[r²SCAN+rVV10] Ti3K5O6F5 [#4]: V/N = 14.0 A^3/atom
[r2SCAN] Tl2Pd3Ba [#183]: V/N = 22.8 A^3/atom
[r2SCAN] SnNi2Y2 [#71]: V/N = 19.8 A^3/atom
[HSE06+D3] AgTlS [#62]: V/N = 21.4 A^3/atom
[r²SCAN+rVV10] BeB2Te4 [#82]: V/N = 22.2 A^3/atom
[r2SCAN] RbSc(SeO3)2 [P63mc]: V/N = 16.8 A^3/atom; vs observed: volume 16.57 Å³/atom (298 K, diffraction)
[r2SCAN] Tl3Se4 [#227]: V/N = 30.3 A^3/atom
[r²SCAN+rVV10] NaSmSe2 [R-3m]: V/N = 26.2 A^3/atom